Simulation summary

Calculations on orthorhombic barium disilicide in Pnma, no. 62 with r²SCAN+rVV10 yield an energy of formation of -0.47 eV per atom. Experimentally, BaSi2 (Pnma) has a formation enthalpy of -36.6 kcal/mol (298 K). With r2SCAN meta-GGA, we obtain for monoclinic silica in Cm, no. 8 an energy of formation of -3.00 eV per atom. Experimentally, SiO2 (quartz α) has a formation enthalpy of -910.9 kJ/mol. Calculations on FeAs3O9 in Cc with r²SCAN+U yield a largest atomic moment of 4.06 μB, a magnetisation of 0.00 T and a lead of parallel spins over the best other order of -4 meV per magnetic atom. Calculations on the (110) surface of HgTe in F-43m with r2SCAN meta-GGA yield a surface energy of 0.15 J/m². With r2SCAN meta-GGA, we obtain for hexagonal HoMgCd in P6̄2m, no. 189 a mean energy of a set of vacancies of 1.57 eV. Calculations on MgZn2-type KAu₂ with r2SCAN meta-GGA yield a shear modulus of 25 GPa and a Young's modulus of 66 GPa. With r²SCAN+rVV10, we obtain for tetragonal Ta₅W₄ in I4/mmm, no. 139 an energy of formation of -0.09 eV per atom. With r2SCAN meta-GGA, we obtain for CsCl-type VFe a bulk modulus of 108 GPa. When VFe (Pm-3m) is measured, the bulk modulus is 176 GPa (ultrasonic pulse-echo).